How well do first-principles methods describe stillwellite-type PbBPO5?

Lattice constant a
- calculated, HSE06: 6.942 Å
- calculated, r2SCAN: 6.921 Å
- experiment: 6.91 Å (X-ray diffraction)
- experiment: 6.851 Å (diffraction)

Lattice constant c
- calculated, r2SCAN: 6.876 Å
- calculated, HSE06: 6.882 Å
- experiment: 6.871 Å (X-ray diffraction)
- experiment: 6.821 Å (diffraction)

Volume
- calculated, PET-OMat-S (machine-learned potential): 12.29 Å³/atom
- calculated, PBEsol: 11.87 Å³/atom
- calculated, r²SCANh: 11.85 Å³/atom
- calculated, PET-MAD-S 1.6 (machine-learned potential): 11.92 Å³/atom
- calculated, MS-B86bl: 12.31 Å³/atom
- calculated, r2SCAN: 11.91 Å³/atom
- calculated, HSE06: 11.97 Å³/atom
- experiment: 11.55 Å³/atom (diffraction)